Computed values

* MnAl4 in Im-3m, No. 229: SevenNet-0 (machine-learned potential) ΔEf -0.18 eV/atom; vs observed: MnAl4 (P63/mmc): formation enthalpy = -108.4 kJ/mol
* AlBSb2 in P-3m1, No. 164: r2SCAN+rVV10 (remark: doubtful: it includes the strain energy of another functional's geometry) ΔEf 0.35 eV/atom
* ordered Hf0.8Ti0.2S0.4Se1.6 in P3m1, No. 156: optB86b-vdW (remark: doubtful: it includes the strain energy of another functional's geometry) ΔEf -1.38 eV/atom
* MgZn in P-6m2: PET-OMAD-S (machine-learned potential) ΔEf 0.01 eV/atom; vs observed: MgZn (phase not stated): formation enthalpy = -17.6 kJ/mol
* Gd2IrGa3 in P6_3/mmc, No. 194: PBE+U ΔEf -0.69 eV/atom
* BiInO3 in C2/m: optB86b-vdW (remark: doubtful: it includes the strain energy of another functional's geometry) ΔEf -1.51 eV/atom
* ordered PbHf0.5Ti0.5O3 in Fm-3m, No. 225: SevenNet-l3i5 (machine-learned potential) ΔEf -2.42 eV/atom
* ordered ZnSe0.25Te0.375S0.375 in Pm, No. 6: MACE-MPA-0 (machine-learned potential) ΔEf -0.62 eV/atom
* TiSi3C4 in P3m1, No. 156: rev-vdW-DF2 ΔEf -0.19 eV/atom
* Na2YSe2F in Cmmm: r2SCAN ΔEf -2.16 eV/atom
* Pb2OS in R-3m, No. 166: LDA ΔEf -0.83 eV/atom
* TaVSe5 in Pm: PBE ΔEf -0.43 eV/atom